K2NiF4-type Ba<sub>2</sub>O<sub>4</sub>Zr
functional: r2SCAN
enthalpy of formation: -3.39 eV atom⁻¹

As<sub>2</sub>S<sub>5</sub> (Fdd2)
functional: HSE06
enthalpy of formation: -0.08 eV atom⁻¹
measured: As2S5 (phase not stated): formation enthalpy -146 kJ/mol (298 K)

copper zinc indium selenide (CuZn<sub>2</sub>InSe<sub>4</sub>) (I-42m)
functional: HSE06+D3
enthalpy of formation: -0.68 eV atom⁻¹

manganese platinum germanide (MnPt<sub>7</sub>Ge<sub>2</sub>) (I4/mmm)
functional: r2SCAN
enthalpy of formation: -0.46 eV atom⁻¹

Cu3Mg(OH)6Cl2 (P-3m1)
functional: r2SCAN+U
enthalpy of formation: -1.25 eV atom⁻¹

manganese nickel arsenide (MnNiAs) (P-62m)
functional: r2SCAN
enthalpy of formation: -0.40 eV atom⁻¹

α-O<sub>8</sub>S<sub>2</sub>Zr
functional: r2SCAN+rVV10
enthalpy of formation: -2.10 eV atom⁻¹
measured: formation enthalpy -2217.1 kJ/mol (298 K)

KCu3Te3 (R-3)
functional: r2SCAN
enthalpy of formation: -0.36 eV atom⁻¹

scandium hafnium oxide (Sc<sub>3</sub>HfO<sub>4</sub>) (Cmmm)
functional: r2SCAN
enthalpy of formation: -2.87 eV atom⁻¹

B<sub>2</sub>BaO<sub>6</sub>Pb (R-3)
functional: r2SCAN
enthalpy of formation: -2.32 eV atom⁻¹

Lu<sub>2</sub>CoAl<sub>3</sub> intermetallic (P6<sub>3</sub>/mmc)
functional: r2SCAN
enthalpy of formation: -0.50 eV atom⁻¹

pyrite-type OsSe<sub>2</sub>
functional: r2SCAN
enthalpy of formation: -0.27 eV atom⁻¹
measured: formation enthalpy -136 kJ/mol (powder, 298 K, torsion effusion decomposition pressures)

thallium lanthanum telluride (TlLa<sub>4</sub>Te<sub>3</sub>) (Pm-3m)
functional: r2SCAN+rVV10
enthalpy of formation: -1.55 eV atom⁻¹

LiMnCl3 (R-3)
functional: r2SCAN+U+rVV10
enthalpy of formation: -1.80 eV atom⁻¹

BSeTa (R-3m)
functional: vdW-DF-cx
enthalpy of formation: -0.84 eV atom⁻¹

indium tin sulfide (In<sub>10</sub>SnS<sub>14</sub>) (Pm)
functional: r2SCAN
enthalpy of formation: -0.71 eV atom⁻¹

Cd<sub>2</sub>SSe<sub>2</sub>Zn (Cmc2<sub>1</sub>)
functional: r2SCAN+rVV10
enthalpy of formation: -0.79 eV atom⁻¹

CaPd<sub>2</sub>Au<sub>3</sub> intermetallic (P6/mmm)
functional: r2SCAN
enthalpy of formation: -0.49 eV atom⁻¹

platinum aluminum oxide (PtAlO<sub>4</sub>) (I4<sub>1</sub>md)
functional: r2SCAN
enthalpy of formation: -1.68 eV atom⁻¹

ZrCuSiAs-type AsLaOZn (P4/nmm)
functional: r2SCANh
enthalpy of formation: -2.12 eV atom⁻¹

CeCdV2O8 (I-4m2)
functional: r2SCAN+U
enthalpy of formation: -2.60 eV atom⁻¹

sodium iron aluminum hydride (NaFeAlH<sub>6</sub>) (P312)
functional: r2SCAN+rVV10
enthalpy of formation: -0.21 eV atom⁻¹

tantalum niobium carbide (TaNb<sub>4</sub>C<sub>4</sub>) (C2/m)
functional: r2SCAN+rVV10
enthalpy of formation: -0.71 eV atom⁻¹

YMg<sub>3</sub>Ga<sub>2</sub> intermetallic (Immm)
functional: r2SCAN
enthalpy of formation: -0.34 eV atom⁻¹